With RPBE, we obtain for Mn2Al3Si3O11(OH)3 in P21/m a bulk modulus K of 111 GPa.
With vdW-DF2, we obtain for CaB3O3(OH)5·4H2O in P21/c a bulk modulus K of 28 GPa.
With GGA-PBEsol, we obtain for rocksalt tin telluride a bulk modulus K of 48 GPa. When SnTe (Fm-3m) is measured, the bulk modulus is 43.5 GPa (cubic, 300 K).
Calculations on cubic Laves phase HfV2 with AM05 yield a bulk modulus K of 154 GPa. Measurements on it find a bulk modulus of 117 GPa (sound velocity).
Calculations on Eu3Fe5O12 in Ia-3d with HSE06+D3 yield a bulk modulus K of 168 GPa. As measured, Eu3Fe5O12 (Ia-3d) has a bulk modulus of 155 GPa (garnet, single crystal, 298 K, from single-crystal stiffnesses).
With HSE, we obtain for bismuth zinc oxyborate in Pba2 a bulk modulus K of 95 GPa.
Calculations on 2H-zinc sulfide with vdW-DF2 yield a bulk modulus K of 58 GPa. As measured, ZnS (P63mc) has a bulk modulus of 76 GPa (single crystal).
Calculations on 2H-tin disulfide in P-3m1 with BEEF-vdW, under hydrostatic pressure yield a bulk modulus K of 15 GPa. Experiment gives it a bulk modulus of 27.9 GPa.
Calculations on alpha-beryllium hydride with MS2, Reuss's bound, as under hydrostatic pressure yield a bulk modulus K of 25 GPa.
With SCAN, we obtain for B1 hafnium nitride a bulk modulus K of 296 GPa. Experiment gives it a bulk modulus of 306 GPa (rock salt).
Calculations on zircon-type LuPO4 in I41/amd with PET-OMat, Reuss's bound at 300 K, on a structure that the potential relaxed and DFT didn't yield a bulk modulus K of 137 GPa. When LuPO4 (I41/amd) is measured, the bulk modulus is 169.3 GPa (Hill average of elastic constants measured by Brillouin scattering).
Calculations on cadmium antimonide in Pbca with r²SCAN+D3 yield a bulk modulus K of 49 GPa.
With GGA-PBEsol, we obtain for manganese tungstate in P2/c a bulk modulus K of 135 GPa. Experimentally, it has a bulk modulus of 131 GPa (single crystal, high-pressure single-crystal diffraction of Macavei and Schulz).
Calculations on gamma-Ge3N4 in Fd-3m with GGA-PBEsol yield a bulk modulus K of 234 GPa. In the lab, it shows a bulk modulus of 295 GPa (γ, spinel, equation of state).
With r²SCAN+U, Reuss's bound at 300 K, we obtain for andradite (Ca3Fe2Si3O12) a bulk modulus K of 148 GPa. When Ca3Fe2Si3O12 (Ia-3d) is measured, the bulk modulus is 157 GPa (andradite, garnet, single crystal, 298 K, adiabatic, 96 mol% andradite).
Calculations on cyanospinel potassium tetracyanocadmate with LAK yield a bulk modulus K of 22 GPa.